Simulation summary

ωB97X run on Cs2BaCd2Te4 [C2/m] finished: calculated minimum direct band gap = 6.255 eV
HSE06+D3 run on C2H7N3O2 [P-1] finished: calculated minimum direct band gap = 5.227 eV, reciprocal of the direction-averaged inverse hole effective mass = 3.556 m0
M06-HF run on SnSi3Sb4S4 [P1], using the SnSi3As4S4 cell parameters finished: calculated minimum direct band gap = 4.790 eV
Hartree-Fock run on SnPt2Se6 [C2/m], +1% [010] uniaxial strain finished: calculated minimum direct band gap = 6.583 eV
DD-r²SCANH run on thoreaulite (Ta2SnO6), +1% [010] uniaxial strain finished: calculated minimum direct band gap = 3.638 eV
DD-r²SCANH run on hexagonal cadmium sulfide finished: calculated minimum direct band gap = 2.545 eV; vs expt.: band gap 2.58 eV (at 1.3 K)
HSE06@PBE run on Hg6TeS3Se2, 2D sheet, both in-plane lattice constants changed by +1.6% finished: calculated minimum direct band gap = 1.026 eV
vdW-DF2 run on PtSe2 [R-3m] (remark: doubtful: the gap is so narrow that the bands may be crossed or inverted) finished: calculated minimum direct band gap = 0.539 eV
HSE06@PBE run on CdSnO2 [Pmn21], +0.75% [010] uniaxial strain finished: calculated minimum direct band gap = 1.617 eV
r²SCAN run on MnAlB [C2/m] (remark: doubtful: the gap is so narrow that the bands may be crossed or inverted) finished: calculated minimum direct band gap = 0.648 eV
mTASK run on C2N2Te3 [Pnma], +3.6% isotropic strain within the (100) plane finished: calculated minimum direct band gap = 2.521 eV
HSE06 run on GaSiGe2C3N [Pm] finished: calculated minimum direct band gap = 3.973 eV, reciprocal of the direction-averaged inverse hole effective mass = 0.535 m0
HISS run on xenon [Im-3m] finished: calculated minimum direct band gap = 7.852 eV, median photon energy hν for optical transitions = 11.65 eV; vs expt.: Xe (Fm-3m): band gap 9.28 eV (experimental value quoted from Haensel et al.)
HSE06 run on Sn4SiCGe4 [P1] finished: calculated minimum direct band gap = 0.428 eV
B3PW91 run on rhombohedral potassium niobate, +2% isotropic strain within the (10-10) plane finished: calculated minimum direct band gap = 4.694 eV
HSE06 run on CdIn2SiO6 [R3], +3% [0001] uniaxial strain finished: calculated minimum direct band gap = 2.869 eV
LDA run on GaB3N2P2, sheet, +1% uniaxial strain in its plane, at right angles to a shortest lattice vector finished: calculated minimum direct band gap = 2.035 eV
HSEsol run on AgGa2PSe2 [I-4m2], +0.5% biaxial strain in the (001) plane finished: calculated minimum direct band gap = 1.156 eV
HSE06@PBE run on CsLuCdTe3 [Cmcm] finished: calculated minimum direct band gap = 2.279 eV
HSE12 run on BiSbSe2Te [P3m1], using the InSbSe2Te cell parameters finished: calculated minimum direct band gap = 0.767 eV; vs expt.: unstrained BiSbSe2Te (tetradymite solid solution, R-3m): band gap 0.3 eV (77 K, scanning tunneling spectroscopy)
DSH run on HAlSeO5 [C2/c] finished: calculated minimum direct band gap = 7.904 eV
r²SCANh run on MoSn2S5Se [Cm] (remark: doubtful) finished: calculated minimum direct band gap = 0.465 eV
MVS run on Tl4CdHgSi2Te8 [P-42m] finished: calculated minimum direct band gap = 1.076 eV
TASK run on silver dicyanamide [Cmcm], -1% [001] uniaxial strain finished: calculated minimum direct band gap = 4.301 eV
GGA-PBEsol run on lanthanum chromite [R-3c], -3% isotropic strain within the (10-10) plane finished: calculated minimum direct band gap = 1.321 eV; vs expt.: unstrained LaCrO3 (orthorhombic, Pnma): optical gap 3.4 eV (optical measurement)
HSE06+D3 run on C4H6O2 [Fdd2] finished: calculated minimum direct band gap = 6.426 eV
ωB97X run on BaTiAs2O8 [P-3] finished: calculated minimum direct band gap = 10.04 eV
EV93 run on C22H8S6 [P-1], at 0.5 GPa finished: calculated minimum direct band gap = 1.008 eV
r²SCAN50 run on Yb6O6SeS2 [P-31m] (remark: 4f levels left out) finished: calculated minimum direct band gap = 6.307 eV
HSE12s run on Mg3HgS3Se [Amm2] finished: calculated minimum direct band gap = 2.613 eV, reciprocal of the direction-averaged inverse hole effective mass = 0.548 m0
v2-sregTM run on tetragonal lead tungstate finished: calculated minimum direct band gap = 3.593 eV; vs expt.: band gap 4.7 eV (thermoluminescence and photocurrent)
HSE06+D3(BJ) run on Na2H11PO8 [Pmn21], +3% [100] uniaxial strain finished: calculated minimum direct band gap = 7.160 eV